First-principles data

| compound | space group | theory | V/N [Å³/atom] | observed |
|---|---|---|---|---|
| alpha-quartz GeO2 | P3121 | rigid-ion Morse (force field) | 17 | volume = 13.53 Å³/atom (diffraction) |
| Cd1 Mn1 S2 | Cm | PBEsol | 22 | - |